First-principles data

With HSE06@PBE, we obtain for ordered AlP0.5As0.5 (P3m1) a calculated smallest direct gap of 2.697 eV.
With DFT-PBEsol, we obtain for sphalerite-type CdSe (at a pressure of 1 GPa) a bulk modulus B of 57 GPa. When CdSe (P63mc) at ambient pressure is measured, the bulk modulus is 55 GPa.
Calculations on 2H-SiC (P63mc) (under biaxial strain of -0.75% in the (10-10) plane) with PBE+D3(BJ) yield a calculated smallest direct gap of 3.959 eV. When unstrained SiC (3C, F-43m) is measured, the smallest direct gap is 6.0 eV (298 K).
Calculations on NaTl-type LiZn (shear strain of +3.6% between the [001] and [110] directions) with DFT-PBEsol yield an electron-phonon interaction constant lambda of 0.429 and an electronic mean free path at room temperature of 11.72 nm.
With DFT-PBEsol, we obtain for LiNi2Ge (Fm-3m) (in the LiNi2Sn lattice) a bulk modulus B of 63 GPa.
Calculations on KLiS (F-43m) with DFT-r2SCAN (remark: doubtful: it includes the strain energy of another functional's geometry) yield an excess enthalpy over a mechanical mixture of Fm-3m Li2S and Fm-3m K2S of 258.4 meV per atom.
Calculations on Ta2VN3 (P-6) with rVV10 yield an enthalpy of formation of -1.11 eV atom⁻¹.
Calculations on Sc2InN3 (I4/mmm) (+2.4% uniaxial strain along [001]) with PET-OMAD-S (machine-learned potential) yield a strain energy of 4.555 meV per atom and a uniaxial stress (tension positive) of 5.072 GPa.
Calculations on γ-TiAl (P4/mmm) (at a pressure of 20 GPa) with DFT-PBEsol yield a cell parameter a of 2.677 Å, a c-axis length of 3.869 Å, a density ρ of 4.483 g/cc, an average nearest-neighbour interatomic distance of 2.677 Å, a d_min(Al–first shell) of 2.677 Å and a largest Al–ligand distance in the first coordination shell of 2.706 Å. Experiment gives TiAl (tetragonal P4/mmm) a = 2.831, c = 4.067 Å (phase in multiphase Ta-doped Ti-Al alloy, XRD Rietveld refinement). Experiment gives TiAl (γ, P4/mmm) at ambient pressure a density of 3.83 g/cm³.
Calculations on alpha-Ti (under biaxial strain of -1.2% in the (0001) plane) with PET-OMAD-S (machine-learned potential) (remark: without LO-TO splitting) yield a top zone-centre optical mode of 217 1/cm.
Calculations on ceria (CeO2) (-1% uniaxial strain parallel to [111]) with DFT-PBEsol yield a lowest zone-centre optic mode frequency (negative when imaginary) of 279.6 1/cm.
With PET-OMAD-S (machine-learned potential), we obtain for NaSbF6 (Fm-3m) (at 1.5 GPa) a mean atomic volume of 17.7 Å3/atom. In the lab, NaSbF6 (Fm-3m) at ambient pressure shows a volume of 17.13 Å³/atom (diffraction).
Calculations on MgAl (Fd-3m) (in the LiAl lattice) with PET-OMat-S (machine-learned potential) (remark: without LO-TO splitting) yield a top zone-centre optical mode of 346 1/cm.
With DFT-PBEsol, we obtain for diamond-cubic Ge (Fd-3m) a bulk modulus B of 68 GPa. As measured, Ge (Fd-3m) has a bulk modulus of 74.9 GPa (diamond, 0 K).
With DFT-PBEsol, we obtain for NiPtAl2 (P4/mmm) a density ρ of 9.714 g/cc, an average nearest-neighbour interatomic distance of 2.582 Å, a mean bond length at the Ni site for 8-fold coordination of 2.582 Å and a mean bond length at the Pt site for 8-fold coordination of 2.582 Å.
Calculations on chalcopyrite CdGeP2 (I-42d) with DFT-PBEsol yield an enthalpy of formation of -0.09 eV atom⁻¹. Experiment gives it a formation enthalpy of -97.2 kJ/mol.
With MACE-MPA-0 (machine-learned potential), we obtain for CuGaS2 (R-3m) a modulus of rigidity (Hill average) of 19.97 GPa, a Hill Young's modulus EH of 54.76 GPa, an elastic tensor component C11 of 93.76 GPa, an elastic tensor component C12 of 38.88 GPa, an elastic tensor component C13 of 43.72 GPa and an elastic tensor component C33 of 257.6 GPa.
Calculations on B2 CuSc with DFT-r2SCAN yield a resistivity ρ at 300 K of 21.9 μΩ cm.
With HSE06@PBE, we obtain for BN (P-6m2) a calculated VBM–CBM gap of 5.68 eV. As measured, it has an optical gap of 6.04 eV (deep-UV cryogenic micro-photoluminescence of the exciton).
With PET-OMAD-S (machine-learned potential), we obtain for fluorite-type BaF2 (+1.5% uniaxial strain parallel to [110]) a strain energy of 0.830 meV per atom and a uniaxial stress (tension positive) of 0.887 GPa.
With DFT-PBEsol, we obtain for L12 Ni3Ge (in the Ni3Si lattice) an average nearest-neighbour interatomic distance of 2.448 Å and an average nearest-neighbor distance at the 12-coordinate Ge site of 2.448 Å.
Calculations on hcp Li (P63/mmc) (+3% uniaxial strain parallel to [0001]) with DFT-r2SCAN yield a mean atomic volume of 21.5 Å3/atom. When unstrained Li (P63/mmc) is measured, the volume is 21.34 Å³/atom (78 K, diffraction).
Calculations on graphite (C) (P63/mmc) (+1.5% shear strain between [1-100] and [11-20]) with GFN1-xTB (tight binding) yield a strain energy of 2.315 meV per atom and a shearing stress of 5.963 GPa.
With DFT (LDA), we obtain for HfO2 (I41/amd) (on the lattice of TiO2) (remark: without LO-TO splitting) a top zone-centre optical mode of 904 1/cm. Experimentally, unstrained HfO2 (P21/c) has a highest zone-centre phonon of 773 cm⁻¹ (Raman scattering).
Calculations on AlB2-type ZrB2 (P6/mmm) (-1.6% biaxial strain in the (11-20) plane) with DFT-r2SCAN yield a resistivity ρ at 300 K of 4.7 μΩ cm. Experimentally, unstrained ZrB2 (P6/mmm) has a resistivity of 9.2 μΩ cm (298 K).
With DFT (LDA), we obtain for nickeline (NiAs) (P63/mmc) (at a pressure of 4 GPa) a mean atomic volume of 13.2 Å3/atom. When NiAs (P63/mmc) at ambient pressure is measured, the volume is 14.07 Å³/atom (diffraction).
With PET-OMAD-S (machine-learned potential), we obtain for CsCl-type RuGa (in the RuAl lattice) a bulk modulus B of 221 GPa.
Calculations on rock-salt LaS (Fm-3m) (at a pressure of 0.5 GPa) with DFT-PBEsol yield an electron-phonon interaction constant lambda of 0.346 and an electronic mean free path at room temperature of 8.201 nm.
Calculations on SiO2 (Cc) (at a pressure of 6 GPa) with Vashishta (force field) yield a mean atomic volume of 12.1 Å3/atom. As measured, SiO2 (Cc) at ambient pressure has a volume of 14.74 Å³/atom (diffraction).
Calculations on zinc-blende BeSe (-1.5% uniaxial strain parallel to [111]) with GW (G0W0@PBE) yield a calculated smallest direct gap of 5.738 eV. Experiment gives unstrained BeSe (zincblende, F-43m) a smallest direct gap of 5.5 eV (direct gap at zone centre).
Calculations on ZrNbCN (P3m1) (on the lattice of VNbCN) with DFT-PBEsol yield an average nearest-neighbour interatomic distance of 2.113 Å and an average nearest-neighbor distance at the 6-coordinate Zr site of 2.162 Å.
Calculations on BaSrMo2O8 (I-4) with PET-OMAD-S (machine-learned potential) yield a mean atomic volume of 15.4 Å3/atom.